Computed values

When Zr2VMo3N6 (space group P312) is calculated with PET-OMat-S (machine-learned potential), the C44 is 215.6 GPa, the Poisson's ratio (Voigt–Reuss–Hill average) is 0.240, the isotropic aggregate VP is 8.188 km/s, the speed of sound (shear waves, polycrystal) is 4.790 km/s and the Debye temperature ΘD from the average sound velocity is 719.6 K.
When bismuth niobate (space group C2/c) ((001) biaxial strain, ε = +1%) is calculated with HSE06+BSE, the binding energy E_bind of the lowest momentum-direct exciton is 0.346 eV, the spectral position of the lowest-energy bright exciton is 3.603 eV and the n_BSE(589 nm) is 2.602.
When SnPbSi2O8 (space group C2/m) is calculated with DFT (r2SCAN), the bulk elastic modulus is 238 GPa.
We ran r2SCAN+D3(BJ) on 1T-hafnium disulfide (-1.5% uniaxial strain parallel to [11-20]) and found that its strain-induced change in total energy is 2.495 meV per atom and its axial stress under uniaxial loading (tensile positive) is -2.313 GPa.
We ran r2SCAN+rVV10 on La4Al3GaO12 (space group P-1) and found that its CBM effective mass is 0.75 m_0.
We ran hybrid DFT (HSE06) on barium hexafluoroplumbate (space group R-3m) (with the lattice vectors of BaMoF6) and found that its calculated minimum direct band gap is 5.560 eV.
We ran RPA@r2SCAN on Sc2C (space group R-3m) and found that its formation energy is -0.57 eV per atom.
When Pt3Al (space group Pm-3m) (-2.25% [111] uniaxial strain, lateral dimensions fixed) is calculated with hybrid DFT (HSE06) (remark: without LO-TO splitting), the highest optical phonon frequency at Γ is 239 cm^-1.
We ran DFT-PBEsol on AgAlO2 (space group Pna21) (+2.4% shear strain between [001] and [010]) and found that its strain-induced change in total energy is 0.694 meV per atom and its shear stress is 0.736 GPa.
We ran DFT-PBEsol on Hf4SiC2P (space group P-6m2) and found that its minimum optical phonon frequency ω_min at the Γ point (imaginary modes negative) is 75.53 cm^-1, its e-ph resistivity at room temperature (I ∥ ab) is 23.70 micro-ohm cm, its phonon-limited resistivity along the c axis at room temperature is 68.40 micro-ohm cm, its electron-phonon mass enhancement parameter λ is 0.352 and its electron mean free path at room temperature is 6.725 nm.
When MgHgZn2Te4 (space group P3m1) ((0001) biaxial strain, ε = -3%) is calculated with DFT-PBEsol, the V/N is 29.6 Å3/atom.
When Mg2CdO3 (space group Pmmm) is calculated with DFT (r2SCAN), the formation energy is -2.33 eV per atom.
When BaPdCuAl (space group R3m) is calculated with DFT (LDA), the calculated band gap is 0.00 eV.
We ran DFT-PBEsol on ZnCd3S4 (space group I-42m) (remark: doubtful) and found that its ε(0) is 9.8.
When Ge4PbC3 (space group P3m1) is calculated with hybrid DFT (HSE06), the formation energy is 0.89 eV per atom.
We ran EAM (force field) on Ti2Ni (space group I4/mmm) (remark: without LO-TO splitting) and found that its highest optical phonon frequency at Γ is 272 cm^-1.
We ran DFT (r2SCAN) on NaBaAgGeSe4 (space group I-4) (remark: doubtful) and found that its CBM effective mass is 0.63 m_0.
When B4CO4 (space group I-4) is calculated with HISS, the bulk elastic modulus is 284 GPa.
When BaCaMg (space group I4mm) ((110) biaxial strain, ε = -1%) is calculated with DFT (r2SCAN) (remark: without LO-TO splitting), the highest optical phonon frequency at Γ is 190 cm^-1.
When MgVI4 (space group R-3m) is calculated with r2SCAN+SOC, the maximum spin magnetic moment on a single atom is 2.689 μ_B and the magnitude of the largest atomic orbital magnetic moment is 0.012 μ_B.
When AgIn2 (space group P4/mmm) is calculated with r2SCAN-L, the V/N is 23.6 Å3/atom. Experimentally, AgIn2 (I4/mcm) has a volume of 22.17 Å³/atom (diffraction).
When GaIn2B2As5 (space group Cm) is calculated with N12, the formation energy is 0.07 eV per atom.
We ran DFT (r2SCAN) on CaHfSb2 (space group R3m) and found that its near-Fermi-level density of states (DOS, window half-width ≈ 0.2 eV) is 0.226 states/eV per atom and its average vF is 5.538 10⁵ m/s.
We ran HSEsol on VRh3Ga2 (space group P4/mmm) and found that its calculated band gap is 0.00 eV.
When Sr2CuO2Se (space group P4/mmm) is calculated with PBEsol+DMFT, the largest long-lived d-shell local moment in the paramagnetic state is 0.010 μ_B, the largest unscreened (instantaneous) d-shell local moment is 0.393 μ_B and the quasiparticle mass enhancement 1/Z is 1.002.
When MgHf2In3 (space group P4/mmm) is calculated with DFT-PBEsol, the near-Fermi-level density of states (DOS, window half-width ≈ 0.4 eV) is 0.530 states/eV per atom.
When ordered Sn0.25Si0.75 (space group Cm) is calculated with DFT (r2SCAN), the V/N is 23.4 Å3/atom.
We ran TASK on RbNaLi2Se2 (space group P4mm) (remark: doubtful) and found that its reciprocal of the direction-averaged inverse hole effective mass is 1.116 m_0.
When magnesium telluride (space group Fm-3m) is calculated with r2SCAN0, the calculated minimum direct band gap is 4.100 eV. As measured, MgTe (zincblende, F-43m) has a band gap of 3.4 eV (direct, low temperature).
When scandium aluminate (space group P21/m) is calculated with r2SCAN+D3(BJ)-ATM, the formation energy is -3.58 eV per atom.
We ran WC on BaCa (space group Cmmm) and found that its minimum optical phonon frequency ω_min at the Γ point (imaginary modes negative) is 63.35 cm^-1.
We ran DFT (r2SCAN) on barium metatantalate (space group P-31m) ((11-20) biaxial strain, ε = +3%) and found that its strain-induced change in total energy is 11.40 meV per atom and its mean biaxial stress (tension positive) is 3.831 GPa.